First-principles data

β-B₃Si, copper substituting for boron (site 1 of 4), 1 in 48 | r2SCAN | calculated largest energy gap near the Fermi level: 0.395 eV | calculated gap between the highest occupied and lowest unoccupied levels: 0.395 eV [expt.: undoped B3Si (Imma): band gap = 2.0 eV (diffuse reflectance)]
Cl3 K1 (space group No. 2), iodine substituting for chlorine (4-fold site), 1 in 24 | DD-r2SCANH | calculated largest energy gap near the Fermi level: 4.623 eV | calculated gap between the highest occupied and lowest unoccupied levels: 4.623 eV
cubic K₂LiAlH₆ | vdW-DF3-opt2 | calculated largest energy gap near the Fermi level: 2.594 eV | calculated gap between the highest occupied and lowest unoccupied levels: 2.594 eV
Cl11 F1 I2 Rb2 (space group No. 8), far pair | PBEsol (remark: doubtful: the cells may differ in a second way, such as a distortion that only some of them made, so their differences needn't come from the stated change) | calculated largest energy gap near the Fermi level: 2.194 eV | calculated gap between the highest occupied and lowest unoccupied levels: 2.194 eV
Al2 Ga3 P2 Sb3 (space group No. 8), neutral gallium antisite on the antimony site (site 3 of 3), 30-atom cell | WC | calculated largest energy gap near the Fermi level: 0.232 eV | calculated gap between the highest occupied and lowest unoccupied levels: 0.000 eV
B1 SrO | LDA | calculated largest energy gap near the Fermi level: 3.213 eV | calculated gap between the highest occupied and lowest unoccupied levels: 3.213 eV [expt.: band gap = 6.0 eV (NaCl type, approximate)]
Mo2S3Te (space group Pmm2), neutral H interstitial, 24-atom cell | TM (remark: doubtful) | calculated largest energy gap near the Fermi level: 0.256 eV
ZrTi2N2O3 (space group C2/m) | RS-DDH | calculated largest energy gap near the Fermi level: 3.226 eV | calculated gap between the highest occupied and lowest unoccupied levels: 3.226 eV
B1 Li1 O3 Zn1 (space group No. 2), neutral oxygen vacancy (site 5 of 6), 48-atom cell | PBEsol | calculated largest energy gap near the Fermi level: 2.964 eV | calculated gap between the highest occupied and lowest unoccupied levels: 2.964 eV
Al2 In3 P5 (space group No. 8), neutral aluminum antisite on the indium site (site 2 of 3), 30-atom cell | evGW0@PBEsol | calculated largest energy gap near the Fermi level: 2.053 eV | calculated gap between the highest occupied and lowest unoccupied levels: 2.053 eV [expt.: Al2 In3 P5 (alloy, P63mc): band gap = 2.23 eV (nanostructure, 300 K, photoluminescence)]
O8 Ta2 Zn3 (space group No. 15) | LDA | calculated largest energy gap near the Fermi level: 3.528 eV | calculated gap between the highest occupied and lowest unoccupied levels: 3.528 eV [expt.: band gap = 4.5 eV (powder, UV-Vis diffuse reflectance)]
F6 K2 Zr1 (space group No. 15), neutral zirconium vacancy, 54-atom cell | RS-DDH | calculated largest energy gap near the Fermi level: 7.159 eV | calculated gap between the highest occupied and lowest unoccupied levels: 7.159 eV
cubic Sc2O3 (space group Ia-3), Sn substituting for Sc (site 2 of 2), 1 in 16 | HSE06 | calculated largest energy gap near the Fermi level: 3.767 eV | calculated gap between the highest occupied and lowest unoccupied levels: 1.111 eV | net spin magnetization integrated over the cell: 1 μ_B | maximum local spin moment: 0.234 μ_B [expt.: undoped Sc2O3 (cubic, Ia-3): band gap = 6.0 eV]
S3 Sn1 Sr1 (space group No. 63) | evGW0@r2SCAN | calculated largest energy gap near the Fermi level: 1.296 eV | calculated gap between the highest occupied and lowest unoccupied levels: 1.296 eV
Cd2 S1 Se1 (space group No. 122), neutral selenium antisite on the sulfur site, 40-atom cell | r2SCAN+D4 | calculated largest energy gap near the Fermi level: 1.275 eV | calculated gap between the highest occupied and lowest unoccupied levels: 1.275 eV
Rb1 Sb1 (space group No. 14), bismuth substituting for antimony (8-fold site), 1 in 16 | HSE06 | calculated largest energy gap near the Fermi level: 1.133 eV | calculated gap between the highest occupied and lowest unoccupied levels: 1.133 eV [expt.: undoped Rb1 Sb1 (phase not stated): band gap = 0.88 eV]